Calculated properties

When CaMn2As2 (#164) ((0001) in-plane biaxial strain of +2%) is calculated with DFT-r2SCAN (remark: not the ground state), the net magnetization is 1.98 μ_B/atom.
We ran optB86b-vdW on AlNi (#166) and found that its atomic volume is 12.4 A^3/atom. Experimentally, AlNi (Pm-3m) has a volume of 11.96 Å³/atom (diffraction).
We ran DFT-PBEsol on MgTlAsCl6 (#149) and found that its atomic volume is 28.0 A^3/atom.
We ran HSE06+D3(BJ) on Al2Se5 (#12) (-3% strain along [010], no Poisson relaxation) (remark: doubtful: the k-points may have missed a band edge, or a crossing of bands) and found that its computed lowest direct bandgap is 2.268 eV.
We ran DFT-r2SCAN on InAsS (P21/m) (+2.4% uniaxial strain along [100]) and found that its distance from sulfur to the furthest atom in its first coordination sphere is 3.073 angstrom.
When Ca2ICl3 (Cm) is calculated with rVV10 (remark: doubtful), the electron effective mass is 1.25 m_e.
When MgGeP2O8 (#12) (+2% [001] uniaxial strain) is calculated with DFT-r2SCAN, the atomic volume is 10.6 A^3/atom.
We ran DFT-HSE06 on V4LiCuC2 (P-6m2) and found that its density of states within about 0.2 eV of the Fermi energy is 0.578 states/eV per atom.
When Zr2N2Se (#194) ((0001) in-plane biaxial strain of -1%) is calculated with DFT-PBEsol (remark: without LO-TO splitting), the ω_max(Γ) is 621 cm-1.
We ran PET-OMat-S+D3(BJ) (machine-learned potential) on Bi4SOSe2Cl4 (#8) (+1.5% [001] uniaxial strain) (remark: doubtful: it relaxed to a cell whose proportions differ from the given one's by over 8%) and found that its atomic volume is 27.0 A^3/atom.
When Y3SbSe2 (#71) (in the Y3SbTe2 lattice) is calculated with DFT-PBEsol, the density of states within about 0.2 eV of the Fermi energy is 0.511 states/eV per atom.
When Ta2Ti4C3N3 (#156) is calculated with r2SCAN+SOC, the formation enthalpy is -1.22 eV/atom.
We ran TASK on chalcopyrite ZnGeAs2 ((001) in-plane biaxial strain of +3.6%) and found that its computed lowest direct bandgap is 0.680 eV. Experiment gives unstrained ZnGeAs2 (chalcopyrite, I-42d) a band gap of 1.15 eV (300 K).
We ran DFT (LDA) on CoNi5 (Cmmm) (remark: doubtful: it includes the strain energy of another functional's geometry) and found that its formation enthalpy is 0.02 eV/atom.
When Ti2Rh4SiGe (#65) ((001) in-plane biaxial strain of +0.75%) is calculated with PET-OMat-S (machine-learned potential), the atomic volume is 14.3 A^3/atom.
When TaNbCN (P63mc) is calculated with DFT (LDA), the density of states within about 0.2 eV of the Fermi energy is 0.302 states/eV per atom.
When PtNi3 (#166) (under +1.5% shear between [1-100] and [0001]) is calculated with HISS (remark: doubtful: the cell isn't fully relaxed), the net magnetization is 0.83 μ_B/atom. Measurements on unstrained Ni0.75Pt0.25 (alloy) find a saturation moment per atom of 0.44 μB.
We ran MS-B86bl on HfZrO4 (I-4m2) and found that its atomic volume is 14.3 A^3/atom.
When Pt4InGa3Ge4 (#215) is calculated with DFT-PBEsol, the bulk modulus is 127 GPa.
We ran r2SCAN+D3(BJ) on HgS (C2) and found that its computed energy gap is 1.73 eV. Measurements on HgS (α (cinnabar, hexagonal), P3121) find a band gap of 2.0 eV.
When PbSi2Ge2 (#8) is calculated with r2SCAN+rVV10, the atomic volume is 24.4 A^3/atom.
We ran DFT-r2SCAN on monoclinic Ba2BiTaO6 and found that its lowest optical phonon frequency at Γ (imaginary shown as negative) is 55.88 cm-1.
When CaLaIrCu (#38) is calculated with MACE-MPA-0 (machine-learned potential), the lowest optical phonon frequency at Γ (imaginary shown as negative) is 66.51 cm-1.
We ran DFT-r2SCAN on InAu2Sb (P1) and found that its atomic volume is 22.1 A^3/atom.